SevenNet-0+D3(BJ) (machine-learned potential) gives RbCdCO3F (P-6m2, hexagonal) a V/N of 15 Å³/atom. When RbCdCO3F (P-6c2) is measured, the volume is 15.23 Å³/atom (293 K, diffraction).
WC predicts that Mn3Pt (Pm-3m) (remark: not the ground state) has an electronic DOS in a window of about ±0.2 eV centered on the Fermi energy of 1.187 states/eV per atom, a mean Fermi speed of 3.605 10⁵ m/s, a DOS spin polarization near E_F of 16.24 % and a maximum local spin moment of 0.567 μ_B. In the lab, it shows an ordered moment of 3 μB (for Mn, give or take 0.3, at 77 K, by neutron diffraction, on a powder).
HISS predicts that Cu3P (Pm-3m) (remark: doubtful: the cell is unstable against strain in DFT) has a second-order elastic constant C11 of 164.2 GPa, a second-order elastic constant C12 of 9.92 GPa and a second-order elastic constant C44 of -0.82 GPa.
HSE06 gives PtAg3 (Pm-3m) a polycrystalline P-wave velocity of 3.714 km/s, a shear sound speed (polycrystalline) of 1.761 km/s and a Debye temperature from elastic wave velocities of 230.2 K.
PBEsol gives Rb2PdH6 (Fm-3m, cubic) (under biaxial strain of +1% in the (001) plane, other dimensions fixed) (remark: doubtful) a direction-averaged hole mass m_h (harmonic mean) of 2.235 m_0.
r²SCAN+D3(BJ) gives C8O4Se2 (Pca21, orthorhombic) a direction-averaged hole mass m_h (harmonic mean) of 1.697 m_0.
GLLB-SC predicts that HgCN2 (R-3m, rhombohedral) (remark: doubtful) has a direction-averaged hole mass m_h (harmonic mean) of 0.968 m_0.
LDA gives Hf3Fe4Sn (R-3m, rhombohedral) (remark: doubtful: it includes the strain energy of another functional's geometry) an E_form of -0.4 eV/atom.